1. Al₉Co₃Y₂ [Cmcm]: DFT-r2SCAN volume 15.5 Å³/atom; vs experimental value: volume = 15.83 Å³/atom (diffraction)